Task: estimate the MACE-MPA-0 (machine-learned potential) result for Co3B [I-42m].
Answer: average volume per atom 9.3 Å3/atom
Experiment gives Co3B (Pnma) a volume of 9.54 Å³/atom (diffraction).

Task: estimate the r²SCAN result for Pb₂Zr₃O₈ [C2/m] ((010) plane strained biaxially by +0.5%).
Answer: average volume per atom 16.1 Å3/atom

Task: estimate the r²SCAN result for Ta6Mo [I4/mmm] (-3% biaxial strain in the (110) plane).
Answer: average volume per atom 17.2 Å3/atom

Q: What does rev-vdW-DF2 give for SnTaVS₆ [P3̄1m] (remark: not the ground state)?
A: The average volume per atom is 20.5 Å3/atom.